With r²SCAN+rVV10, we obtain for K<sub>2</sub>Na<sub>3</sub>LiI<sub>6</sub> in C2/m, #12 a formation enthalpy of -1.50 eV per atom. Calculations on K<sub>3</sub>Mn<sub>2</sub>PaSe<sub>6</sub> in C2/m, #12 with r²SCAN+rVV10 shifted to the HSE06 gap yield a theoretical absorption threshold measured from the band-gap energy of 0.06 eV, an absorption threshold for vertical transitions at α = 10 μm⁻¹ of 2.76 eV, an absorption coefficient at 589 nm from direct transitions of 0.00 per μm and an ideal solar cell efficiency for a 0.5 μm thick absorber with direct absorption only of 10.5 %. With r²SCAN+U, we obtain for CoRhAsO6 in P-31c a n(As 4p) per atom summed over filled states of 1.1, a centroid of the occupied As 4p PDOS (E<sub>F</sub> = 0) of -6.41 eV, a n(O 2p) per atom summed over filled states of 4.9 and a centroid of the occupied O 2p PDOS (E<sub>F</sub> = 0) of -3.80 eV. With r2SCAN meta-GGA, we obtain for LaNiGa in Pnma, #62 an interband ε<sub>2</sub> at 0.5 eV of 71, an interband ε<sub>2</sub> at 0.75 eV of 45, an interband ε<sub>2</sub> at 1 eV of 35, an interband ε<sub>2</sub> at 1.25 eV of 21, an interband ε<sub>2</sub> at 1.5 eV of 20 and an interband ε<sub>2</sub> at 2 eV of 22. Calculations on C16H18NPS2 in P-1 with r²SCAN+rVV10 yield a n(N 2p) per atom summed over filled states of 3.6, a VBM-referenced center of mass of the occupied N 2p partial DOS of -6.44 eV, a n(S 3p) per atom summed over filled states of 4.5 and a VBM-referenced center of mass of the occupied S 3p partial DOS of -1.51 eV. Calculations on CaH<sub>2</sub>Br<sub>2</sub> in P-1, #2 with r2SCAN meta-GGA yield a theoretical min. direct gap of 5.38 eV. With r2SCAN meta-GGA, we obtain for MgAg4Zn2Ga2 in C2/m a n(Ga 4p) per atom summed over filled states of 2.9 and a centroid of the occupied Ga 4p PDOS (E<sub>F</sub> = 0) of -3.69 eV. With r²SCAN+rVV10, we obtain for CaLaSb<sub>4</sub> in Cmmm, #65 a n(La 5d) per atom summed over filled states of 2.0, a n(La 4f) per atom summed over filled states of 0.2, a centroid of the occupied La 4f PDOS (E<sub>F</sub> = 0) of -1.26 eV, a n(Sb 5s) per atom summed over filled states of 1.7, a centroid of the occupied Sb 5s PDOS (E<sub>F</sub> = 0) of -9.16 eV and a n(Sb 5p) per atom summed over filled states of 3.6. Calculations on Hf<sub>2</sub>TaAlB<sub>8</sub> in P6/mmm, #191 with r2SCAN meta-GGA yield a second-order elastic constant C<sub>11</sub> of 603 GPa, a second-order elastic constant C<sub>12</sub> of 74.1 GPa, a second-order elastic constant C<sub>13</sub> of 109 GPa, a second-order elastic constant C<sub>33</sub> of 432 GPa and a second-order elastic constant C<sub>44</sub> of 121 GPa. With r2SCAN meta-GGA, we obtain for Fe<sub>2</sub>Rh<sub>4</sub>ZnGa in P4/mmm, #123 a n(Ga 4s) per atom summed over filled states of 1.2, a centroid of the occupied Ga 4s PDOS (E<sub>F</sub> = 0) of -7.56 eV, a n(Ga 4p) per atom summed over filled states of 2.4 and a centroid of the occupied Ga 4p PDOS (E<sub>F</sub> = 0) of -4.13 eV. With r2SCAN meta-GGA, we obtain for Pt<sub>3</sub>Ag<sub>2</sub>Au in P-3m1, #164 a real permittivity ε′ at 633 nm of -9.0 and an absorptive part ε<sub>2</sub> of the complex permittivity for 633 nm light of 16. Calculations on Y<sub>2</sub>NiPdC in P4/mmm, #123 with r2SCAN meta-GGA yield an interband ε<sub>2</sub> at 3 eV of 8.7 and an interband ε<sub>2</sub> at 5 eV of 7.2. With r2SCAN meta-GGA, we obtain for Sr2MgPd4Zn3 in P-4m2 a n(Pd 4d) per atom summed over filled states of 9.7, a centroid of the occupied Pd 4d PDOS (E<sub>F</sub> = 0) of -3.09 eV, a n(Zn 3d) per atom summed over filled states of 10 and a centroid of the occupied Zn 3d PDOS (E<sub>F</sub> = 0) of -7.31 eV. With r2SCAN meta-GGA, we obtain for Ba<sub>2</sub>MgZn<sub>3</sub>Ge<sub>4</sub> in P-4m2, #115 an unscreened intraband plasma energy of 4.54 eV, a smallest principal Drude plasma energy ħω_p of 1.44 eV, a lowest plasmon energy of 12.22 eV, a percentage of solar radiation absorbed by an opaque slab of 47 %, a VLT (10 nm film) of 24 % and a hyperbolic bandwidth of 0.33 eV. Calculations on BaPt<sub>2</sub>In<sub>9</sub> in P6/mmm, #191 with r2SCAN meta-GGA yield a hyperbolic bandwidth of 0.00 eV and a mean imaginary part of the interband dielectric function from 800 to 2500 nm of 56. Calculations on lanthanum dialuminide (LaAl<sub>2</sub>) in Imma, #74 with r2SCAN meta-GGA yield an interband ε<sub>2</sub> at 0.5 eV of 42, an interband ε<sub>2</sub> at 0.75 eV of 38, an interband ε<sub>2</sub> at 1 eV of 33, an interband ε<sub>2</sub> at 1.25 eV of 31, an interband ε<sub>2</sub> at 1.5 eV of 30 and an interband ε<sub>2</sub> at 2 eV of 27. With r2SCAN meta-GGA, we obtain for Pd<sub>3</sub>Au<sub>4</sub>Zn<sub>4</sub> in Immm, #71 a small-sphere absorption in water over the 400–700 nm range of 29 μm²/μm³ and a small-sphere absorption in water over the 700–1350 nm range of 2.5 μm²/μm³. With r2SCAN meta-GGA, we obtain for V<sub>2</sub>RhIr<sub>5</sub> in Amm2, #38 a G of 191 GPa, a Young's modulus E of 483 GPa, a Poisson coefficient of 0.26, a crystal density of 17.6 g/cm3, a B of 338 GPa and a universal anisotropy of 0.15. With r²SCAN+rVV10, we obtain for CsLaS<sub>2</sub> in R-3m, #166 a second-order elastic constant C<sub>11</sub> of 76.1 GPa, a second-order elastic constant C<sub>12</sub> of 24.4 GPa, a second-order elastic constant C<sub>13</sub> of 25.8 GPa, a second-order elastic constant C<sub>33</sub> of 70.8 GPa, a second-order elastic constant C<sub>44</sub> of 22.7 GPa and a second-order elastic constant C<sub>14</sub> of 8.9 GPa. Calculations on Tl<sub>2</sub>VTe<sub>3</sub>O<sub>12</sub> in R-3m, #166 with r²SCAN shifted to the HSE06 gap yield a long-wavelength refractive index of 2.07, a high-frequency relative permittivity of 4.29, a real part of the complex refractive index at 589 nm of 2.16, a Δn(λ → ∞) of 0.133, a birefringence at a wavelength of 589 nm of 0.191 and an absorption threshold for vertical transitions at α = 1 μm⁻¹ of 2.67 eV. Calculations on C<sub>10</sub>H<sub>18</sub>N<sub>4</sub>O<sub>2</sub> in P2<sub>1</sub>2<sub>1</sub>2, #18 with r²SCAN+rVV10 shifted to the HSE06 gap yield a long-wavelength refractive index of 1.64, a high-frequency relative permittivity of 2.69, a real part of the complex refractive index at 589 nm of 1.66, a Δn(λ → ∞) of 0.035, a birefringence at a wavelength of 589 nm of 0.037 and an Abbe number V<sub>d</sub> of 59. Calculations on ScPdSn<sub>2</sub> in I4/mmm, #139 with r2SCAN meta-GGA yield a magnitude of the Pd quadrupole coupling constant of 30.4 MHz and a max. NQR freq. (Pd) of 9.11 MHz. Calculations on Ir2ZnB2 in I4/mmm with r2SCAN meta-GGA yield an interband ε<sub>2</sub> at 3 eV of 16 and an interband ε<sub>2</sub> at 5 eV of 9.4. Calculations on Ca<sub>2</sub>Au<sub>3</sub>Zn<sub>4</sub>Sn in P-4m2, #115 with r2SCAN meta-GGA yield an interband ε<sub>2</sub> at 3 eV of 6.6 and an interband ε<sub>2</sub> at 5 eV of 5.7. Calculations on Ca<sub>2</sub>Cu<sub>3</sub>ZnAl<sub>4</sub> in P-4m2, #115 with r2SCAN meta-GGA yield a Ca 3d partial density of states at the Fermi level per eV per Ca atom of 0.46, a Cu 3d partial density of states at the Fermi level per eV per Cu atom of 0.096, a Zn 3d partial density of states at the Fermi level per eV per Zn atom of 0.015 and an Al 3p partial density of states at the Fermi level per eV per Al atom of 0.55. With r²SCAN+rVV10, we obtain for CaYAgSe<sub>3</sub> in P2<sub>1</sub>/m, #11 an electron mass 4° off the a-axis of 0.30 mₑ, an electron effective mass along the b axis of 0.34 mₑ and a conduction-band effective mass at 4° from the normal to the (001) plane of 1.7 mₑ. With HSE06 hybrid DFT, we obtain for LiZnAcF<sub>6</sub> in P312, #149 a theoretical min. direct gap of 7.76 eV, a theoretical band gap including spin-orbit coupling of 7.65 eV and a theoretical spin-orbit-corrected direct band-gap energy of 7.66 eV. With r2SCAN meta-GGA, we obtain for YAu in Pnma a cell volume per atom of 23.8 Å^3/atom. Experiment gives YAu (Pm-3m) a volume of 22.54 Å³/atom (diffraction). With r2SCAN meta-GGA, we obtain for RhZnIn2 in P63/mmc an unscreened intraband plasma energy of 5.14 eV, a smallest principal Drude plasma energy ħω_p of 3.80 eV, a lowest plasmon energy of 12.90 eV, a percentage of solar radiation absorbed by an opaque slab of 46 %, a VLT (10 nm film) of 23 % and a hyperbolic bandwidth of 0.00 eV. Calculations on Mn<sub>5</sub>C<sub>2</sub> in C2/c, #15 with r2SCAN meta-GGA yield a n(Mn 3d) per atom summed over filled states of 5.6, a centroid of the occupied Mn 3d PDOS (E<sub>F</sub> = 0) of -2.89 eV, a n(C 2p) per atom summed over filled states of 3.6 and a centroid of the occupied C 2p PDOS (E<sub>F</sub> = 0) of -5.01 eV. With r2SCAN meta-GGA, we obtain for Sc<sub>12</sub>Co<sub>6</sub>Zn in Im-3, #204 an avg. Bader charge (Sc) of 1.24 e, an avg. Bader charge (Co) of -1.87 e and an avg. Bader charge (Zn) of -2.45 e. Calculations on SrCe<sub>2</sub>O<sub>4</sub> in Pnma, #62 with r²SCAN+U yield a n(Ce 5d) per atom summed over filled states of 1.2, a VBM-referenced center of mass of the occupied Ce 5d partial DOS of -4.86 eV, a n(Ce 4f) per atom summed over filled states of 1.2, a VBM-referenced center of mass of the occupied Ce 4f partial DOS of -0.69 eV, a n(O 2p) per atom summed over filled states of 4.9 and a VBM-referenced center of mass of the occupied O 2p partial DOS of -4.31 eV.